DFT results

1. Y2RuCo3 in R-3m: DFT (LDA) mean density of states in a window of roughly ±0.2 eV centred on E_F 1.222 states/eV per atom, largest single-site spin moment (m_max) 0.000 μB, near-E_F spin polarization -13.75 %
2. Ir3Si2 in P-3m1, +2% biaxial strain in the (0001) plane, other dimensions held: DFT (LDA) mean density of states in a window of roughly ±0.2 eV centred on E_F 0.214 states/eV per atom, E_strained − E_unstrained 21.30 meV/atom, average of the two in-plane principal stresses (tension taken as positive) 11.79 GPa
3. TiMoCo3Pt3 in P-4m2, -1.5% biaxial strain in the (001) plane: DFT-r2SCAN mean density of states in a window of roughly ±0.2 eV centred on E_F 0.639 states/eV per atom, near-E_F spin polarization -29.75 %, largest single-site spin moment (m_max) 1.763 μB
4. ordered Zr0.5Ti0.5TaN2 in Pmm2, +2% (001) biaxial strain, out-of-plane dimension fixed: DFT (LDA) mean density of states in a window of roughly ±0.2 eV centred on E_F 0.369 states/eV per atom
5. RhPt3Cu2Al3 in Pmm2: TM mean density of states in a window of roughly ±0.2 eV centred on E_F 0.436 states/eV per atom
6. Fe3Co4Pd in Pm: DFT (LDA) mean density of states in a window of roughly ±0.2 eV centred on E_F 0.952 states/eV per atom, near-E_F spin polarization -56.10 %, largest single-site spin moment (m_max) 2.582 μB
7. IrPtNi3Al5 in P4mm: HSEsol mean density of states in a window of roughly ±0.2 eV centred on E_F 0.237 states/eV per atom
8. YMnCuAs2 in I-4m2: DFT-HSE06 (remark: not the ground state) mean density of states in a window of roughly ±0.2 eV centred on E_F 0.398 states/eV per atom, near-E_F spin polarization -36.06 %, largest single-site spin moment (m_max) 3.960 μB
9. La2Cu3Al4Ge in P-4m2, lattice fixed to that of La2Au3Al4Ge: DFT-HSE06 mean density of states in a window of roughly ±0.2 eV centred on E_F 0.335 states/eV per atom
10. ZrTe3 in Cmcm, at 4.5 GPa: r2SCAN+D3(BJ) mean density of states in a window of roughly ±0.2 eV centred on E_F 0.260 states/eV per atom
11. hcp Co in P63/mmc: r2SCAN-L mean density of states in a window of roughly ±0.2 eV centred on E_F 0.842 states/eV per atom, mean Fermi velocity ⟨v_F⟩ 3.725 10⁵ m/s, near-E_F spin polarization -67.57 %, largest single-site spin moment (m_max) 1.677 μB, ΔE relative to Pm-3n -83.24 meV/atom; vs lab value: ordered moment 1.71 μB (powder, for Co)
12. Sc4PtAu2Ga in R-3m, lattice fixed to that of Sc4PtCu2Ga: DFT (LDA) mean density of states in a window of roughly ±0.2 eV centred on E_F 0.696 states/eV per atom
13. Pd in Fm-3m, -0.75% biaxial strain in the (111) plane: AM05 mean density of states in a window of roughly ±0.2 eV centred on E_F 2.188 states/eV per atom, mean Fermi velocity ⟨v_F⟩ 3.019 10⁵ m/s, E_strained − E_unstrained 1.541 meV/atom, average of the two in-plane principal stresses (tension taken as positive) -2.455 GPa
14. La3Mn2N3P2 in I4/mmm: DFT-PBEsol mean density of states in a window of roughly ±0.2 eV centred on E_F 0.387 states/eV per atom, near-E_F spin polarization -22.05 %, G_VRH 81.48 GPa, E_Hill 209.3 GPa, single-crystal elastic constant C11 256.8 GPa, single-crystal elastic constant C12 120.7 GPa
15. V2PdAu in P4/mmm: DFT (LDA) mean density of states in a window of roughly ±0.2 eV centred on E_F 1.036 states/eV per atom, mean Fermi velocity ⟨v_F⟩ 3.026 10⁵ m/s, G_VRH 99.97 GPa, E_Hill 262.2 GPa, single-crystal elastic constant C11 302.7 GPa, single-crystal elastic constant C12 228.1 GPa
16. MnIr2Sn4 in R-3m: DFT-r2SCAN (remark: not the ground state; doubtful: it relaxed to a cell whose proportions differ from the given one's by over 8%) mean density of states in a window of roughly ±0.2 eV centred on E_F 0.255 states/eV per atom, near-E_F spin polarization -7.21 %, G_VRH 20.25 GPa, E_Hill 56.97 GPa, single-crystal elastic constant C11 175.5 GPa, single-crystal elastic constant C12 124.3 GPa
17. Fe3Cu2Co2 in C2/m: DFT-PBEsol mean density of states in a window of roughly ±0.2 eV centred on E_F 0.849 states/eV per atom, near-E_F spin polarization -51.59 %, largest single-site spin moment (m_max) 2.432 μB
18. HfTi3C3Si in R3m, +1% uniaxial strain along [0001], other dimensions held: DFT-r2SCAN mean density of states in a window of roughly ±0.2 eV centred on E_F 0.287 states/eV per atom, E_strained − E_unstrained 1.380 meV/atom, uniaxial stress (+ tensile, − compressive) 3.468 GPa
19. ordered Zr3Ge0.5Si0.5 in P-6m2: DFT-PBEsol mean density of states in a window of roughly ±0.2 eV centred on E_F 0.710 states/eV per atom
20. Pd4Ag5 in Immm: rMS-RPBEl mean density of states in a window of roughly ±0.2 eV centred on E_F 0.464 states/eV per atom
21. CoNi3 in I4/mmm: DFT-PBEsol mean density of states in a window of roughly ±0.2 eV centred on E_F 1.281 states/eV per atom, mean Fermi velocity ⟨v_F⟩ 2.542 10⁵ m/s, near-E_F spin polarization -74.95 %, largest single-site spin moment (m_max) 1.691 μB, magnetocrystalline anisotropy per atom (positive favours an easy axis over an easy plane) 0.034 meV/atom, uniaxial magnetocrystalline anisotropy constant K_u (positive for easy axis) 0.518 MJ/m³; vs lab value: CoNi3 (alloy, Fm-3m): ordered moment 1.9 μB (for Co, neutron diffuse scattering)
22. Ti3Ir in Fm-3m: DFT-HSE06 (remark: not the ground state) mean density of states in a window of roughly ±0.2 eV centred on E_F 0.207 states/eV per atom, near-E_F spin polarization -48.61 %, G_VRH 96.90 GPa, E_Hill 246.8 GPa, largest single-site spin moment (m_max) 1.588 μB, ΔE relative to Pm-3n -100.4 meV/atom
23. MnCo3 in P-6m2, lattice fixed to that of WCo3: r2SCAN+SOC mean density of states in a window of roughly ±0.2 eV centred on E_F 0.913 states/eV per atom, largest single-site spin moment (m_max) 3.529 μB, largest magnitude of the atomic orbital moment μ_L 0.094 μB; vs lab value: unstrained Co0.75Mn0.25 (alloy, Fm-3m): ordered moment 0.6 μB (for Co, average moment)
24. hcp Ni, biaxially strained by -1% in the (10-10) plane: DFT-r2SCAN mean density of states in a window of roughly ±0.2 eV centred on E_F 1.605 states/eV per atom, mean Fermi velocity ⟨v_F⟩ 2.443 10⁵ m/s, near-E_F spin polarization -82.11 %, largest single-site spin moment (m_max) 0.743 μB, E_strained − E_unstrained 3.423 meV/atom, average of the two in-plane principal stresses (tension taken as positive) -4.127 GPa; vs lab value: unstrained Ni (Fm-3m): ordered moment 0.6 μB (for Ni, reduced to saturation at 0 K)
25. EuSrTi2O6 in I-42m: DFT-PBEsol mean density of states in a window of roughly ±0.2 eV centred on E_F 1.070 states/eV per atom, near-E_F spin polarization 86.95 %, largest single-site spin moment (m_max) 6.430 μB
26. La2Ni3 in Cmce, under uniaxial strain of +1% in the [001] direction: DFT (LDA) mean density of states in a window of roughly ±0.2 eV centred on E_F 0.834 states/eV per atom, E_strained − E_unstrained 0.257 meV/atom, uniaxial stress (+ tensile, − compressive) 0.464 GPa
27. SrRuO3 in P63mc, pressure: 20 GPa: vdW-DF3-opt2 mean density of states in a window of roughly ±0.2 eV centred on E_F 0.673 states/eV per atom
28. SrPd2SnP in I4mm, biaxially strained by +2.4% in the (001) plane: DFT (LDA) mean density of states in a window of roughly ±0.2 eV centred on E_F 0.417 states/eV per atom
29. ordered RuGe0.4Si0.6 in P2/m, lattice fixed to that of Co5Ge2Si3: WC mean density of states in a window of roughly ±0.2 eV centred on E_F 0.219 states/eV per atom
30. Ag4Co in Ibam: DFT-PBEsol mean density of states in a window of roughly ±0.2 eV centred on E_F 0.720 states/eV per atom, near-E_F spin polarization -58.66 %, largest single-site spin moment (m_max) 1.652 μB
31. Cu7Ag in P-6m2: OFR2 mean density of states in a window of roughly ±0.2 eV centred on E_F 0.350 states/eV per atom
32. ScCd2TaO6 in P4/mmm: DFT (LDA) mean density of states in a window of roughly ±0.2 eV centred on E_F 0.177 states/eV per atom